{"compound": "TaSn2PtSe8", "space_group": "P3m1", "method": "r2SCAN+rVV10", "a [Å]": 7.431, "unit cell dimension c [Å]": 24.24}
{"compound": "Co3V", "space_group": "P6_3/mmc, #194", "method": "GGA-PBEsol", "a [Å]": 4.909, "unit cell dimension c [Å]": 11.97, "mass per unit volume [g/cm^3]": 9.083, "⟨dNN⟩ [Å]": 2.419, "smallest interatomic separation [Å]": 2.387, "observed": "a = 5.032, c = 12.27 Å (diffraction)"}
{"compound": "Zr3HfO8", "space_group": "P-4m2, #115", "system": "yttrium-for-zirconium substitution (site 1 of 2), doped with 8.33% yttrium", "method": "r2SCAN meta-GGA", "a [Å]": 3.609, "unit cell dimension c [Å]": 10.43, "average distance from the impurity site to the 4 nearest atoms [Å]": 2.251, "atomic volume change ΔΩ/Ω0 [%]": 0.966}
{"compound": "TiZrGe2O8", "space_group": "P2, #3", "system": "palladium-for-germanium substitution (site 1 of 2), 1 out of 4", "method": "r2SCAN meta-GGA", "a [Å]": 4.635, "b-axis length [Å]": 5.399, "unit cell dimension c [Å]": 4.980, "average distance from the impurity site to the 6 nearest atoms [Å]": 1.994, "atomic volume change ΔΩ/Ω0 [%]": 2.169}
{"compound": "Sc3Pt7Si4", "space_group": "P-1", "system": "Hf substituting for Sc (16-fold site), 1 in 6", "method": "r2SCAN meta-GGA", "a [Å]": 3.917, "b-axis length [Å]": 7.752, "unit cell dimension c [Å]": 8.160, "average distance from the impurity site to the 16 nearest atoms [Å]": 3.132, "atomic volume change ΔΩ/Ω0 [%]": -0.253}
{"compound": "wurtzite-stannite ZnCu2GeS4", "system": "tin-for-germanium substitution, 1 out of 4", "method": "r2SCAN meta-GGA", "a [Å]": 7.462, "b-axis length [Å]": 6.516, "unit cell dimension c [Å]": 6.204, "average distance from the impurity site to the 4 nearest atoms [Å]": 2.419, "atomic volume change ΔΩ/Ω0 [%]": 1.753}
{"compound": "1T-TiSe2", "space_group": "P-3m1, #164", "system": "scandium-for-titanium substitution, 1 out of 9", "method": "rev-vdW-DF2", "a [Å]": 3.555, "unit cell dimension c [Å]": 5.949, "average distance from the impurity site to the 6 nearest atoms [Å]": 2.649, "atomic volume change ΔΩ/Ω0 [%]": 1.272}
{"compound": "wolframite-type NbScO4", "system": "indium-for-niobium substitution, 1 out of 4", "method": "r2SCAN meta-GGA", "a [Å]": 4.814, "b-axis length [Å]": 5.756, "unit cell dimension c [Å]": 5.184, "average distance from the impurity site to the 6 nearest atoms [Å]": 2.143, "atomic volume change ΔΩ/Ω0 [%]": 2.868}
{"compound": "AgBa2", "space_group": "P31m, #157", "system": "palladium-for-silver substitution (site 1 of 2), 1 out of 9", "method": "r2SCAN meta-GGA", "a [Å]": 9.110, "unit cell dimension c [Å]": 5.214, "average distance from the impurity site to the 9 nearest atoms [Å]": 3.503, "atomic volume change ΔΩ/Ω0 [%]": -1.679}
{"compound": "Sr2GeO4", "space_group": "P2_1/c, #14", "method": "GGA-PBEsol", "a [Å]": 5.822, "b-axis length [Å]": 7.186, "unit cell dimension c [Å]": 11.02, "cell angle beta (conventional cell) [degrees]": 116.7}
{"compound": "LiSbS2", "space_group": "R-3", "method": "r2SCAN meta-GGA", "a [Å]": 14.02, "unit cell dimension c [Å]": 9.398, "observed": "a = 13.902, c = 9.207 Å (experimental cell quoted from the ICSD)"}
{"compound": "Cu2AgSbSe4", "space_group": "I-42m, #121", "method": "r2SCAN meta-GGA", "a [Å]": 5.849, "unit cell dimension c [Å]": 11.30}
{"compound": "Cu3Au-type InNi3", "system": "ruthenium-for-indium substitution, doped with 25% ruthenium", "method": "GGA-PBEsol", "a [Å]": 3.648, "average distance from the impurity site to the 12 nearest atoms [Å]": 2.514, "atomic volume change ΔΩ/Ω0 [%]": -2.824}
{"compound": "Mg9Ca2Sr", "space_group": "R-3m, #166", "method": "GGA-PBEsol", "a [Å]": 6.213, "unit cell dimension c [Å]": 29.58}
{"compound": "TeS", "space_group": "P1", "method": "r2SCAN+D3(BJ)", "a [Å]": 4.288, "b-axis length [Å]": 4.400, "unit cell dimension c [Å]": 10.31}
{"compound": "AlCu3", "space_group": "Pmmn, #59", "method": "r2SCAN meta-GGA", "a [Å]": 4.189, "b-axis length [Å]": 5.161, "unit cell dimension c [Å]": 4.458}
{"compound": "In2Na2GeSe6", "space_group": "Cc, #9", "method": "GGA-PBEsol", "a [Å]": 12.60, "b-axis length [Å]": 8.234, "unit cell dimension c [Å]": 12.79}
{"compound": "TiPo", "space_group": "P63/mmc", "system": "Hf substituting for Ti, 12.5% Hf", "method": "GGA-PBEsol", "a [Å]": 3.726, "unit cell dimension c [Å]": 7.604, "average distance from the impurity site to the 6 nearest atoms [Å]": 2.912, "atomic volume change ΔΩ/Ω0 [%]": 1.329}
{"compound": "V2SrO6", "space_group": "C2/m, #12", "method": "r2SCAN meta-GGA", "a [Å]": 9.294, "b-axis length [Å]": 3.635, "unit cell dimension c [Å]": 7.396}
{"compound": "Sn8Ge2S9Se", "space_group": "P1", "method": "GGA-PBEsol", "a [Å]": 4.011, "b-axis length [Å]": 7.004, "unit cell dimension c [Å]": 16.58}
{"compound": "Ti2CdAu", "space_group": "P21/m", "method": "r2SCAN meta-GGA", "a [Å]": 6.368, "b-axis length [Å]": 3.271, "unit cell dimension c [Å]": 13.59, "mass per unit volume [g/cm^3]": 9.505, "⟨dNN⟩ [Å]": 2.776, "cell angle beta (conventional cell) [degrees]": 90.13}
{"compound": "InCuS2", "system": "(010) thin film, around 8 Å in thickness, indices relative to the ordered structure's axes", "method": "GGA-PBEsol", "a [Å]": 6.383, "b-axis length [Å]": 6.716, "⟨dNN⟩ [Å]": 2.282, "vertical height h between the lowest and highest atoms [Å]": 6.242}
{"compound": "Al2GaInP4", "space_group": "P222_1, #17", "system": "tin-for-gallium substitution, 1 out of 4", "method": "r2SCAN meta-GGA", "a [Å]": 5.624, "b-axis length [Å]": 11.14, "unit cell dimension c [Å]": 5.621, "average distance from the impurity site to the 4 nearest atoms [Å]": 2.544, "atomic volume change ΔΩ/Ω0 [%]": 1.599}
{"compound": "NiPdPtFe", "space_group": "R3m, #160", "method": "GGA-PBEsol", "a [Å]": 2.674, "unit cell dimension c [Å]": 25.44, "mass per unit volume [g/cm^3]": 13.16, "⟨dNN⟩ [Å]": 2.617, "smallest interatomic separation [Å]": 2.612}